{"formula": "wurtzite aluminum arsenide", "case": "pressurized to 1 GPa", "xc": "PBEsol", "average volume per atom [Å³/atom]": 22.6, "experiment": "AlAs (F-43m) at ambient pressure: volume = 22.67 Å³/atom (diffraction)"}
{"formula": "hafnium titanium vanadium silicide HfTiVSi6", "sg": "Cm", "xc": "PET-OMAD-S (machine-learned potential)", "remark": "doubtful: it relaxed to a cell whose proportions differ from the given one's by over 8%", "average volume per atom [Å³/atom]": 14.2}